formula, symmetry, functional, volume [Å³ per atom], measured
orthorhombic CuCsSe4, #19, r²SCAN+rVV10, 28.6, -
CsLaZnTe3, Cmcm, r2SCAN meta-GGA, 39.8, "volume = 37.97 Å³/atom (153 K, diffraction)"
tetragonal Y2Ti2O5S2 (yttrium titanium oxysulfide), #139, r²SCAN+rVV10, 14.7, -
monoclinic Al3Mn2Pa3, #12, r2SCAN meta-GGA, 19.2, -
tetragonal Ru5TaZr2B2, #127, r2SCAN meta-GGA, 13.8, -
orthorhombic GeSeCl2, #52, r²SCAN+rVV10, 28.6, -
AgAuSe, Cmcm, r²SCANh, 23.9, -
monoclinic Co2Fe15Sm2, #8, r2SCAN meta-GGA, 13.8, -
tetragonal Sr2Ba2As2O, #139, r2SCAN meta-GGA, 29.7, -
rhombohedral IrLiO3, #161, r2SCAN meta-GGA, 9.6, -
Ruddlesden–Popper Sn2Sr3O7, #36, r2SCAN meta-GGA, 14.2, Sn2Sr3O7 (Cmcm): volume = 14.12 Å³/atom (diffraction)
monoclinic W2O3I4, #12, r²SCAN+D4, 26.0, -
tetragonal AIS, -, r²SCAN+rVV10, 24.2, volume = 24.16 Å³/atom (diffraction)
grossite CA2, -, HSE06 hybrid DFT, 12.4, volume = 12.32 Å³/atom (diffraction)
Ba5Co5O14, P-3m1, r²SCAN+rVV10, 13.4, -
V5Sb4, I4/m, GGA-PBEsol, 17.9, -
TlBrF, Pm, HSE06+D3, 25.5, -
orthorhombic HfRb2Se3, #63, r²SCAN+rVV10, 33.5, -
chalcopyrite Ga0.5Al0.5P, -, r2SCAN meta-GGA, 20.4, -
tetragonal ordered CuGa0.5Al0.5Te2, #121, r²SCAN+rVV10, 26.9, -
monoclinic GaIr2La2, #15, r2SCAN meta-GGA, 22.2, -
tetragonal SnRu2La2, #127, r2SCAN meta-GGA, 23.4, -
triclinic In8Al16O36C, #1, r2SCAN meta-GGA, 10.0, -
Cs2TeO2F4, I4/mmm, r2SCAN meta-GGA, 21.7, -
Ta8Rh, I4/mmm, r2SCAN meta-GGA, 17.5, -
triclinic Hf7WP16O56, #1, r2SCAN meta-GGA, 14.6, -
Ce2FeO5, Pnma, r2SCAN meta-GGA, 14.3, -
tetragonal IrMg7Pr24, #123, r2SCAN meta-GGA, 32.0, -
NbBe16Sn7Ge8As32, P-4, r2SCAN meta-GGA, 21.0, -
Mg2ZrCu, P4/nmm, r2SCAN meta-GGA, 19.6, -
orthorhombic InSbSe, #62, r2SCAN meta-GGA, 30.8, -
hexagonal Pb3RuLa5, #193, r2SCAN meta-GGA, 32.6, -